Ag1 Cs2 F6 Y1 (No. 225), on the lattice of Cs2NaYF6 / LDA (remark: without LO-TO splitting) / highest phonon wavenumber at q = 0 (without LO–TO splitting): 569 1/cm
LiAlH4 (I41/a) / PBEsol (remark: without LO-TO splitting) / highest phonon wavenumber at q = 0 (without LO–TO splitting): 1715 1/cm; vs measured: LiAlH4 (P21/c): highest zone-centre phonon 1837 cm⁻¹ (Raman)
In1 Ru1 (No. 221) / PBEsol (remark: without LO-TO splitting) / highest phonon wavenumber at q = 0 (without LO–TO splitting): 203 1/cm
Hf3S5Se, sheet, +0.75% biaxial strain in its plane / PBEsol (remark: without LO-TO splitting) / highest phonon wavenumber at q = 0 (without LO–TO splitting): 315 1/cm